First-principles data

PBEsol against the same mixture relaxed again gives stannite Cu2HgGeTe4 (I-42m) (compare: mixture) a formation energy with respect to competing phases (PBEsol) of 7 meV per atom. RPBE predicts that UB12 (Fm-3m) (compare: elements) has a volume V from the Hammer–Hansen–Nørskov functional (RPBE) of 8.08 Å³ per atom, a ΔEf (RPBE) of -0.274 eV per atom and a largest magnetic moment on any atom in GGA-RPBE of 0.00 μ_B. As measured, it has a volume of 8.01 Å³/atom (diffraction) and a formation enthalpy of -103.5 kcal/mol (298 K). PBE0 predicts that tetrarooseveltite (BiAsO4) has a volume of 12.6 Å³ per atom. As measured, BiAsO4 (I41/a) has a volume of 12.58 Å³/atom (diffraction). r2SCAN+rVV10 predicts that Ag2CdSnSe3S (Pc) has a formation energy from the elements of -0.40 eV per atom. r2SCAN+rVV10 predicts that TlLaTe4 (P4/nbm) (elements: metals) has a minimum site-exchange energy of two unlike atoms of 0.88 eV. r2SCAN gives the (21-30) surface of Ti2W (P-3m1) a specific surface energy of 2.36 J/m^2. RPBE predicts that a (023)-oriented alpha-Fe6Ga5 surface has an energy of oxygen adsorption with the revised Perdew–Burke–Ernzerhof (RPBE) functional of -0.54 eV, an energy of carbon adsorption with the revised Perdew–Burke–Ernzerhof (RPBE) functional of 1.94 eV and a carbon adsorption energy minus oxygen adsorption energy calculated with the RPBE functional of 2.476 eV. r2SCAN+rVV10 predicts that Co3Ta4Se12 (P-1) has a bulk elastic modulus of 41 GPa. r2SCAN predicts that CaMg2Pt3 (P6/mmm) has a magnetization M of 0.00 μB/atom. r2SCAN predicts that a (111)-oriented Li2PdSb surface (F-43m) (remark: on the second side of (111), with the saddle 0.28 eV below the gas) has an energy barrier for dissociating gaseous H2O on the surface (r²SCAN) of 0.00 eV. r2SCAN+U gives MnFeGaO4 (Imma) a calculated direct gap Eg^dir of 0.30 eV. r2SCAN+rVV10 predicts that HfB (Cmcm) has a magnetization M of 0.00 μB/atom. HSE06 predicts that Y3ScO6 (R-3) has an electron complexity factor (HSE06) of 1, a minimum eigenvalue of the electron effective mass tensor at the HSE06 level of 0.49 m_e, a largest principal electron effective mass (HSE06) of 0.57 m_e, a HSE06 minimum direct CB1–CB2 splitting near the CBM of 0.25 eV, an assured Nv*K* for electrons (HSE06) of 1 and an assured HSE06 electron DOS effective mass of 0.52 m_e. r2SCAN predicts that InNb6Te8 (R-3) has a formation energy from the elements of -0.44 eV per atom. HSE06 (on a learned potential's structures, which DFT didn't relax again where its forces were small, with any size correction from that potential's own relaxations, and in HSE06's lattice) predicts that h-BaTiO3 has a HSE06 migration energy for vacancy-mediated O diffusion along the most favorable pathway of 1.44 eV. HSE06 gives Ga2AlAsTe3 (Cm) a calculated band gap of 0.84 eV.